DFT results

compound; space group; case; measured; method; remark; result
F3Sb; P42_12; NSP calculation; F3Sb (Ama2): volume 16.76 Å³/atom (diffraction); r2SCAN meta-GGA; -; volume 22.2 Å³/atom
lithium gallium sulfide (LiGaS2); Pna2_1; -; volume 19.90 Å³/atom (diffraction); r2SCANh; -; volume 20.0 Å³/atom
Sc-Ru-Au compound ScRu3Au; Pbcm; -; -; r2SCAN meta-GGA; -; volume 15.7 Å³/atom
perovskite LaO3Rh; -; -; band gap 1.35 eV, band gap 1.6 eV (perovskite, approximate value); HSE06 hybrid DFT; -; "calculated least direct gap 2.13 eV; calculated band gap with spin-orbit coupling 2.11 eV"
La2WO5; P-1; -; -; r2SCAN meta-GGA; -; formation energy -3.10 eV/atom
cobalt nickel silicide (CoNiSi4); R-3m; -; -; r2SCAN meta-GGA; -; magnetic moment 0.00 μB/atom
Mn-Rh-Pt compound MnRhPt; Pmm2; -; -; r2SCAN meta-GGA; -; volume 14.3 Å³/atom
Ti3(CN2)4; P63/mmc; -; -; r2SCAN meta-GGA; the magnetic order is undecided; "largest atomic moment 0.78 μB; magnetisation 0.00 T; size of the spin polarisation at Fermi level 0.00 %; lead of parallel spins over the best other order -23 meV per magnetic atom"
BaO; R-3; -; BaO (Fm-3m): bulk modulus 68.5 GPa; r2SCAN meta-GGA; -; bulk modulus 23 GPa
La3MnN5; I4/mcm; (111) surface; -; r2SCAN meta-GGA; -; surface energy 1.16 J/m2
magnesium beryllium silicide (MgBeSi2); P4_2/nmc; -; -; r2SCAN meta-GGA; -; "density 2.36 g/cm³; energy above competing phases 207 meV/atom; cohesive energy 3.58 eV/atom; states at Fermi level 0.10 per eV per atom"
potassium iron oxide (KFeO2); Pna2_1; (210) surface; -; r2SCAN+U; -; surface energy 0.95 J/m2
BNO4; Pbcm; -; -; r2SCAN+rVV10; -; magnetic moment 0.00 μB/atom
AuS; C2/m; no spin; -; r2SCAN+rVV10; -; formation energy -0.04 eV/atom
NaRaP; P-62m; (30-31) surface; -; r2SCAN meta-GGA; perhaps lowered by a distortion; surface energy 0.60 J/m2
zinc zirconium oxide (ZnZrO3); P6_3mc; -; -; r2SCAN meta-GGA; -; "density 5.72 g/cm³; cohesive energy 5.90 eV/atom"
silver iron zirconium oxide (Ag2Fe2ZrO5); P1; -; -; r2SCAN+U; -; magnetic moment 0.00 μB/atom
calcium molybdenum oxide (CaMo2O4); I-4m2; -; -; HSE06 hybrid DFT; -; "calculated least direct gap 2.27 eV; density 5.83 g/cm³; energy above competing phases 131 meV/atom"
Al2GaMgN5Zr; R3m; -; -; r2SCAN meta-GGA; -; "density 4.60 g/cm³; energy above competing phases 76 meV/atom; cohesive energy 5.49 eV/atom"
aluminum vanadium oxide (AlVO4); I-4; (103) surface; -; r2SCAN meta-GGA; -; surface energy 0.80 J/m2
Tl3In2O5(OH)5; Pmn21; -; -; r2SCAN+rVV10; -; bulk modulus 121 GPa
Pb3ZrO5; P21/c; -; -; r2SCAN+rVV10; -; formation energy -2.06 eV/atom
cesium lutetium nickel oxide (Cs5LuNi4O10); I-4; -; -; r2SCAN meta-GGA; -; volume 18.8 Å³/atom
Ni2O4Si olivine; -; -; -; r2SCAN meta-GGA; -; "gain of a spin spiral over the lowest collinear order 0.0 meV per magnetic atom; twist of the spin spiral 0 ° per nm; angle from collinear of the spiral's nearest spins that turn 0.00 °"
AlCOSc; R-3m; -; -; r2SCAN meta-GGA; -; "shear modulus 130 GPa; Young's modulus 316 GPa"
magnesium zinc beryllium oxide (MgZnBeO3); C2/c; -; -; r2SCAN meta-GGA; -; magnetic moment 0.00 μB/atom
molybdenum nickel arsenide (MoNi3As3); Pmmn; -; -; r2SCAN+rVV10; the magnetic order is undecided; "largest atomic moment 0.54 μB; magnetisation 0.00 T; size of the spin polarisation at Fermi level 0.00 %; lead of parallel spins over the best other order -2 meV per magnetic atom"
Ti-V-Ga compound TiV5Ga2; P-4m2; -; -; r2SCAN meta-GGA; -; volume 14.4 Å³/atom
B2MnO8Si2; P-31c; -; -; r2SCAN+U; -; volume 10.0 Å³/atom
CuCrF8; I4/m; -; -; r2SCAN+D4; -; formation energy -2.10 eV/atom
Cs2Au2CdBi2; Ibam; -; -; HSE06 hybrid DFT; -; calculated band gap 1.45 eV
B2O2S; R32; -; -; the RPA on formation and cohesion (on r2SCAN's orbitals); -; "formation energy by the RPA -1.83 eV per atom; cohesive energy by the RPA 5.59 eV per atom"